{"formula": "(11-20)-oriented wurtzite AgBr surface", "sg": "P63mc, no. 186", "case": "4.4-Å-thick slab", "xc": "r2SCAN", "theoretical VBM–CBM gap [eV]": 2.54, "measured": "bulk AgBr (Fm-3m): band gap = 2.5 eV (powder, UV-vis diffuse reflectance)"}
{"formula": "MoWSe4", "sg": "C2/m, no. 12", "case": "2D sheet, 2 monolayers", "xc": "r2SCAN", "ionization potential [eV]": 5.20}
{"formula": "VHfSe4", "sg": "P21/c, no. 14", "xc": "PBEsol", "unit-cell parameter a [Å]": 6.680, "lattice parameter b [Å]": 6.421, "cell length c [Å]": 6.598, "mass per unit volume [g/cm^3]": 7.079, "mean NN distance [Å]": 2.490, "conventional-cell β [°]": 115.3}
{"formula": "TiHfSrBaO6", "sg": "Pmmm, no. 47", "xc": "SevenNet-0+D3(BJ) (machine-learned potential)", "G_VRH [GPa]": 98.59, "Hill-averaged Young's modulus [GPa]": 248.1, "ω_max(Γ) of the simulation cell [cm-1]": 778.6, "polycrystalline Poisson's ratio ν (Hill average)": 0.258, "polycrystalline longitudinal elastic wave velocity vl [km/s]": 6.668, "aggregate shear-wave velocity VS [km/s]": 3.808}
{"formula": "ZB InP", "case": "neutral In self-interstitial (In_{i}), phosphorus-rich, 32 atoms/cell", "xc": "PBEsol", "formation enthalpy [eV]": 3.94}
{"formula": "Pb3S2Se", "sg": "Immm, no. 71", "xc": "PBEsol", "G_VRH [GPa]": 31.55, "Hill-averaged Young's modulus [GPa]": 80.07, "polycrystalline Poisson's ratio ν (Hill average)": 0.269, "polycrystalline longitudinal elastic wave velocity vl [km/s]": 3.543, "aggregate shear-wave velocity VS [km/s]": 1.992}
{"formula": "(11-20)-oriented Zn2AsI surface", "sg": "P3m1, no. 156", "case": "6.2-Å-thick slab", "xc": "PBEsol", "ionization potential [eV]": 5.35}
{"formula": "In3PAs2", "sg": "Imm2", "case": "(010) surface, 19.2 Å film", "xc": "PBEsol", "EA [eV]": 4.39}
{"formula": "Co3IrSi4", "sg": "R3, no. 146", "case": "substitutional Au on the Ir site (AuIr), substituted fraction x = 1/4", "xc": "LDA", "remark": "doubtful: it includes the strain energy of another functional's geometry", "substitution energy [eV]": 2.78}
{"formula": "Zr3HfO8", "sg": "Pmm2, no. 25", "case": "neutral F interstitial (F_{i}), 24-atom supercell, elemental reference states", "xc": "PBEsol", "formation enthalpy [eV]": 0.77}
{"formula": "AlRbF4", "sg": "P4/mbm, no. 127", "xc": "PBEsol", "ω_max(Γ) of the simulation cell [cm-1]": 665.6}
{"formula": "GaIn3SbP3", "sg": "R3m, no. 160", "case": "neutral Ga vacancy (VGa), 32-atom supercell, elemental reference states", "xc": "LDA", "formation enthalpy [eV]": 2.30}
{"formula": "GeBiSbTe4", "sg": "R3m, no. 160", "xc": "HSE06", "remark": "doubtful: the step to a band edge, which was taken from another method's bands, may not hold here", "theoretical VBM–CBM gap [eV]": 0.35, "measured": "GeBiSbTe4 (trigonal, R-3m): band gap = 0.2 eV"}
{"formula": "(001)-oriented ZnSrO2 surface", "sg": "Pnma, no. 62", "case": "5.6-Å-thick slab", "xc": "PBEsol", "surface energy per unit area [J/m2]": 0.89}
{"formula": "Zn4Mg2S3Te3", "sg": "Cm, no. 8", "xc": "r2SCAN", "mass per unit volume [g/cm^3]": 4.331, "mean NN distance [Å]": 2.448, "unit-cell parameter a [Å]": 7.177, "lattice parameter b [Å]": 12.43, "cell length c [Å]": 6.781, "conventional-cell β [°]": 90.16}
{"formula": "CsAlO2", "sg": "Fd-3m", "xc": "PBE", "unit-cell parameter a [Å]": 8.207, "mass per unit volume [g/cm^3]": 4.611, "mean NN distance [Å]": 2.183, "average distance from O to its 2 nearest neighbors [Å]": 1.777, "measured": "a = 8.098 Å (diffraction)"}